First-principles data

Calculations on CrAl3 [I4/mmm] (-1% uniaxial strain along [001]) with r²SCAN (remark: not the ground state; doubtful) yield a mean atomic volume of 15 Å3/atom. Calculations on triclinic NaC9H7O7 [#2] (uniaxial strain ε = -1% along [001]) with GGA-PBEsol yield a mean atomic volume of 10 Å3/atom. Measurements on unstrained NaC9H7O7 (P-1) find a volume of 10.08 Å³/atom (296 K, diffraction). Calculations on chalcopyrite lithium indium telluride [#122] with r2SCAN+D3(BJ)-ATM yield a mean atomic volume of 33 Å3/atom. With HSEsol, we obtain for In3Te [Imm2] a mean atomic volume of 28 Å3/atom. With GGA-PBEsol, we obtain for triclinic CuAg3Si2Se6 [#1] (at 2 GPa) a mean atomic volume of 22 Å3/atom. Calculations on hexagonal ZrNbC2 [#187] (at 5 GPa) with mBEEF yield a mean atomic volume of 12 Å3/atom. Calculations on tetragonal oxygen [#136] (at 1.5 GPa) with SevenNet-0+D3(BJ) (machine-learned potential) yield a mean atomic volume of 17 Å3/atom. Calculations on Ba2ZnS3 [Pnma] with HSE yield a mean atomic volume of 27 Å3/atom. In experiments on it, the volume is 26.74 Å³/atom (diffraction). With r²SCAN, we obtain for orthorhombic TaRu3 [#25] a mean atomic volume of 15 Å3/atom. Calculations on bcc nickel with SevenNet-l3i5 (machine-learned potential) yield a mean atomic volume of 11 Å3/atom. In the lab, Ni (Fm-3m) shows a volume of 10.94 Å³/atom (diffraction). Calculations on Lu2Si2Se7 [C2/m] with r²SCAN yield a mean atomic volume of 28 Å3/atom. With rigid-ion Morse (force field), we obtain for monoclinic SrMg4O5 [#12] ((001) biaxial strain, ε = +1.5%) a mean atomic volume of 11 Å3/atom. Calculations on trigonal Na2PtC6N6 [#162] ((0001) biaxial strain, ε = +1.5%) with r²SCAN yield a mean atomic volume of 17 Å3/atom. With GGA-PBEsol, we obtain for cubic yttrium hexaboride [#221] (uniaxial strain ε = +2% along [111]) a mean atomic volume of 10 Å3/atom. Calculations on trigonal MnPdPtO6 [#149] with rev-vdW-DF2 yield a mean atomic volume of 11 Å3/atom. With SevenNet-0 (machine-learned potential), we obtain for Mo2AlN [P63/mmc] (remark: doubtful: it relaxed to a cell whose proportions differ from the given one's by over 8%) a mean atomic volume of 13 Å3/atom. Calculations on orthorhombic Cu2SiTe3 [#44] with r²SCAN yield a mean atomic volume of 26 Å3/atom. Calculations on α-NbPd3 with SCAN yield a mean atomic volume of 15 Å3/atom. In the lab, it shows a volume of 14.90 Å³/atom (diffraction). Calculations on TiMo3As8 [Pm] with r²SCAN yield a mean atomic volume of 17 Å3/atom. With r2SCAN+D3(BJ), we obtain for triclinic C18H4Cl4N4S4 [#2] a mean atomic volume of 14 Å3/atom. Measurements on it find a volume of 13.47 Å³/atom (93 K, diffraction). Calculations on dimorphite (tetraarsenic trisulfide) with rev-vdW-DF2 yield a mean atomic volume of 26 Å3/atom. When it is measured, the volume is 26.28 Å³/atom (diffraction). With r²SCAN, we obtain for Ca2IrRhZn4 [Amm2] a mean atomic volume of 19 Å3/atom. Calculations on CsLiZrF6 [P312] (+1.5% biaxial strain in the (0001) plane) with GGA-PBEsol yield a mean atomic volume of 19 Å3/atom. Calculations on rhombohedral SnSi6C2Ge5 [#160] (at 4.5 GPa) with GGA-PBEsol yield a mean atomic volume of 18 Å3/atom.